## Cd3O2S [#9], Se at the S position, sublattice concentration 1/6
RS-DDH results
calculated width of the largest electronic gap close to E_F: 1.100 eV
calculated energy of the lowest unoccupied state relative to the highest occupied state: 1.100 eV

## potassium lithium antimonide KLi2Sb [#160]
HSE06 hybrid DFT results
calculated width of the largest electronic gap close to E_F: 0.974 eV
calculated energy of the lowest unoccupied state relative to the highest occupied state: 0.974 eV

## bismuth niobium oxide BiNbO4 [#2]
HSE06 hybrid DFT results
calculated width of the largest electronic gap close to E_F: 3.681 eV
calculated energy of the lowest unoccupied state relative to the highest occupied state: 3.681 eV
experiment: band gap = 3.36 eV (powder, diffuse reflectance)

## magnesium cadmium zinc sulfide Mg3Cd3Zn2S8 [#81]
HSE06 hybrid DFT results
calculated width of the largest electronic gap close to E_F: 3.171 eV
calculated energy of the lowest unoccupied state relative to the highest occupied state: 3.171 eV

## magnesium cadmium zinc oxide Mg3CdZn3O7 [#8], neutral Mg monovacancy (site 1 of 3), 28-atom simulation cell
vdW-DF2 results
calculated width of the largest electronic gap close to E_F: 1.011 eV
calculated energy of the lowest unoccupied state relative to the highest occupied state: 0.000 eV

## silver copper aluminum telluride AgCuAl2Te4 [#82], Bi at the Te position, sublattice concentration 1/16
HSE06 hybrid DFT results
calculated width of the largest electronic gap close to E_F: 1.454 eV
calculated energy of the lowest unoccupied state relative to the highest occupied state: 0.000 eV

## In2Al2AsSb3 [#156]
HSE06 hybrid DFT results
calculated width of the largest electronic gap close to E_F: 0.380 eV
calculated energy of the lowest unoccupied state relative to the highest occupied state: 0.380 eV

## sodium lithium zinc oxide NaLiZnO2 [#12], Co at the Li position, sublattice concentration 1/6
r2SCAN meta-GGA results
calculated width of the largest electronic gap close to E_F: 0.467 eV
calculated energy of the lowest unoccupied state relative to the highest occupied state: 0.362 eV